Computed values

C<sub>13</sub>H<sub>16</sub>Ru (P2<sub>1</sub>2<sub>1</sub>2<sub>1</sub>, orthorhombic), at 4 GPa by rVV10 -> calculated smallest direct gap 2.953 eV
aluminum titanium oxide (Al<sub>2</sub>Ti<sub>2</sub>O<sub>7</sub>) (Fd-3m, cubic) by HSE -> formation energy -2.68 eV per atom
CuCN (P6mm, hexagonal), +2.4% biaxial strain in the (11-20) plane by r²SCAN -> volume 16.4 Å³ per atom
FeCuP<sub>2</sub>O<sub>6</sub> (R3, rhombohedral) by GGA-PBEsol -> magnetic moment 0.50 μB per atom
MnAl6Ga2 (P-62m) by MACE-MPA-0 (machine-learned potential) -> elastic constant C44 25.33 GPa, Poisson's ratio (Hill average) 0.365, longitudinal speed of sound in a polycrystal 5.057 km/s, transverse speed of sound in a polycrystal 2.331 km/s, elastic Debye temperature 314.3 K
2H-TaS<sub>2</sub> by r²SCAN+D3(BJ) (remark: doubtful: a label or description may not fit the structure that was computed) -> volume 19.6 Å³ per atom; vs measured: volume 19.18 Å³/atom (diffraction)
Sc<sub>5</sub>SiSeS<sub>3</sub> (Cm, monoclinic), -1.2% biaxial strain in the (010) plane by GGA-PBEsol -> density of states within about 0.2 eV of the Fermi level 0.411 states/eV per atom, energy relative to the unstrained cell 4.215 meV/atom, mean in-plane stress, positive in tension -3.259 GPa
HfZr<sub>5</sub>C<sub>3</sub>N<sub>3</sub> (Cm, monoclinic), -3.6% biaxial strain in the (001) plane by PET-MAD-S 1.6 (machine-learned potential) -> energy relative to the unstrained cell 51.36 meV/atom, mean in-plane stress, positive in tension -19.51 GPa
W-Ag compound WAg<sub>3</sub> (Pm-3m, cubic) by r²SCAN -> formation energy 1.07 eV per atom
YGaB<sub>2</sub>O<sub>6</sub> (R-3, rhombohedral) by r²SCAN -> lattice constant a 4.762 Å, lattice constant c 15.51 Å, density 4.519 g/cm³, mean distance to the nearest neighbour 1.531 Å
Cs<sub>2</sub>ZnGeSe<sub>4</sub> (P4/nbm, tetragonal) by HSE -> calculated band gap 2.34 eV
Nb2MoWS8 (Pmm2) by r²SCAN+D3(BJ) -> density of states within about 0.4 eV of the Fermi level 0.461 states/eV per atom